First-principles data

Within PET-OMat-S (machine-learned potential), rhombohedral BiFeO3 (ε_biax = +2% in the (10-10) plane) is found to have an energy relative to the unstrained cell of 4.682 meV/atom and a mean in-plane stress, positive in tension of 2.779 GPa. YScN2 (space group C2/m) was studied in HISS, where its theoretical band gap equals 1.6 eV. trigonal Ga3BN2P2 (space group P3m1) was studied in r²SCAN, where its density equals 4.725 g/cm³, its mean distance to the nearest neighbour equals 1.921 Å, its lattice constant a equals 3.340 Å, its lattice constant c equals 11.27 Å and its mean distance from the Ga site to its first shell of neighbours equals 2.013 Å. trigonal Pb4SiGe3 (space group P3m1) was studied in PBEsol, where its bulk modulus equals 43 GPa. stannite Cu2ZnSiTe4 (under 6 GPa) was studied in DD-RSH-CAM, where its theoretical smallest direct gap equals 1.506 eV. In the lab, Cu2ZnSiTe4 (stannite, I-42m) at ambient pressure shows a band gap of 1.47 eV (300 K, direct). Within r²SCAN, tetragonal LaNi2P2 (space group I4/mmm) (ε_biax = -1% in the (001) plane) is found to have a resistivity times mean free path, ρλ (along c) of 11.58 10⁻¹⁶ Ω m², an energy relative to the unstrained cell of -3.160 meV/atom and a mean in-plane stress, positive in tension of 1.498 GPa. rhombohedral MgPb2Sn2Se5 (space group R3m) (fixed MgCd2Sn2Se5 cell) was studied in HSE06, where its theoretical band gap equals 0.0 eV. Within rMS-RPBEl, monoclinic AuAlSe2 (space group C2/c) is found to have a volume of 23 Å³/atom. orthorhombic B2NP (space group Pmc21) was studied in PBEsol, where its lowest optical phonon at the zone centre (negative if imaginary) equals 242.4 cm⁻¹. Within r²SCAN, Zr3AlC2 MAX phase (space group P63/mmc) is found to have a volume of 16 Å³/atom. monoclinic Y4SiGe3O14 (space group Pm) was studied in LDA, where its theoretical band gap equals 4.0 eV. spinel CdIn2O4 (space group Fd-3m) (-1% biaxial strain in the (110) plane) was studied in PBEsol (remark: doubtful), where its static dielectric constant equals 11. Within LDA, alpha-ThSi2-type LaGe2 (uniaxial strain ∥ [001]: +0.5%) is found to have a density of states within about 0.2 eV of the Fermi level of 0.395 states/eV per atom. Within r2SCAN+D3(BJ), rhombohedral MgIn2SiO6 (space group R-3) is found to have a lowest optical phonon at the zone centre (negative if imaginary) of 102.8 cm⁻¹, a mean electronic relative permittivity of 3.962, a long-wavelength refractive index (mean over directions) of 1.990 and a birefringence (extraordinary less ordinary index) of -0.054. rhombohedral KN3 (space group R-3m) was studied in MS1, where its volume equals 21 Å³/atom. In experiments on KN3 (I4/mcm), the volume is 16.62 Å³/atom (diffraction). Within HSE06, trigonal Ga5Al3P8 (space group P3m1) is found to have a theoretical band gap of 2.3 eV.